First-principles data

Formula  Space group  Case  observed  Theory  Remark  Computed min. direct gap [eV]
monoclinic Pb₅SnO₆  Pm, #6  sheet, 2 layers  -  PBE0@PBE  -  3.325
trigonal ZnSnAs₂ (zinc tin arsenide)  P3m1, #156  (11-20) facet, 6.3 Å film  bulk ZnSnAs2 (chalcopyrite, I-42d): band gap 0.73 eV (300 K)  HSEsol  -  0.947
rhombohedral GeS (germanium monosulfide)  R3m, #160  (11-20) facet, 15.0 Å film  bulk GeS (Pnma): smallest direct gap 1.6 eV (single crystal, room-temperature absorption)  HSEsol  doubtful: the cells may differ in a second way, such as a distortion that only some of them made, so their differences needn't come from the stated change  1.120
BPC₂  -  (110) film, about 11 Å thick ({112} on the underlying tetragonal axes), with In for the outermost B  -  HSE06@PBE  -  1.366
trigonal Mg₂ZnO₃(10-10) surface  P-3m1, #164  5.1 Å film  -  HSE06@PBE  -  3.707
Ca2PbO4  Pbam  (010) surface, 4.9 Å film  -  HSE06@PBE  -  3.214
rutile stannic oxide(001) surface  -  4.8 Å film  bulk SnO2 (P42/mnm): band gap 3.5 eV (approximate)  DFT-PBEsol  -  0.784
tetragonal indium monotelluride(101) surface  -  8.3 Å film  bulk InTe (tetragonal TlSe-type, I4/mcm): band gap 0.4 eV (77 K, scanning tunnelling spectroscopy)  rev-vdW-DF2  -  0.841
rhombohedral CdMgSSe(11-20) surface  R3m, #160  4.2 Å film  -  HSE06@PBE  -  3.495
t-hafnia(100) surface  -  8.8 Å film  bulk HfO2 (monoclinic, P21/c): smallest direct gap 5.61 eV (powder, 300 K, diffuse reflectance)  DFT-PBE  -  3.233
thortveitite-type magnesium pyroarsenate(110) surface  -  15.5 Å film  -  DFT-PBE  doubtful: the cells may differ in a second way, such as a distortion that only some of them made, so their differences needn't come from the stated change  3.112
tetragonal Pb₅SSe₄  I4/mmm, #139  -  -  RPBE  -  0.325